{"formula": "KErTe₂", "sg": "R-3m", "xc": "DFT (PBEsol)", "magnetic moment [μ_B/atom]": 0.70}
{"formula": "VF₂Cl₂", "sg": "P2/c", "case": "at 1.5 gigapascals", "xc": "rVV10", "magnetic moment [μ_B/atom]": 0.20}
{"formula": "MnFeTe₂", "sg": "P-4m2", "xc": "vdW-DF-cx", "magnetic moment [μ_B/atom]": 0.93}
{"formula": "FeIr₂Cd₃", "sg": "P4/mmm", "xc": "r2SCAN meta-GGA", "remark": "not the ground state", "magnetic moment [μ_B/atom]": 0.55}
{"formula": "MgRuCoSi", "sg": "F-43m", "case": "at the lattice parameters of MgRuRhSi", "xc": "r2SCAN meta-GGA", "magnetic moment [μ_B/atom]": 0.00}
{"formula": "Co₃Rh", "sg": "Pm-3m", "xc": "HSE06 hybrid DFT", "magnetic moment [μ_B/atom]": 1.77}
{"formula": "TaCo", "sg": "Pm-3m", "xc": "optB86b-vdW", "remark": "not the ground state", "magnetic moment [μ_B/atom]": 0.84}
{"formula": "FeNiO₃", "sg": "R-3", "xc": "r2SCAN meta-GGA", "magnetic moment [μ_B/atom]": 0.40}
{"formula": "HfTiFe10", "sg": "C2/m", "xc": "AM05", "remark": "doubtful", "magnetic moment [μ_B/atom]": 1.66}
{"formula": "NiPtCl₆", "sg": "R-3", "xc": "DFT (PBEsol)", "magnetic moment [μ_B/atom]": 0.25}
{"formula": "cubic NbCo₂Sn", "xc": "vdW-DF-cx", "magnetic moment [μ_B/atom]": 0.41, "expt.": "saturation moment per atom 0.13 μB (L2_1)"}
{"formula": "PtFe₂", "sg": "Fm-3m", "xc": "HSE06 hybrid DFT", "magnetic moment [μ_B/atom]": 2.57}
{"formula": "TiFeCoSi", "sg": "F-43m", "case": "(001)-plane biaxial strain: +1.5%", "xc": "DFT-LDA", "remark": "doubtful: the smearing may have much effect on the result", "magnetic moment [μ_B/atom]": 0.22, "expt.": "unstrained TiFeCoSi (F-43m): saturation moment per atom 0.3108 μB (magnetometry)"}
{"formula": "VAuAl", "sg": "Cmcm", "xc": "DFT (PBEsol)", "magnetic moment [μ_B/atom]": 0.45}
{"formula": "Co5Pt", "sg": "Cmmm", "xc": "rVV10", "magnetic moment [μ_B/atom]": 1.41}
{"formula": "CrGa₂", "sg": "P6/mmm", "xc": "DFT-LDA", "magnetic moment [μ_B/atom]": 0.93}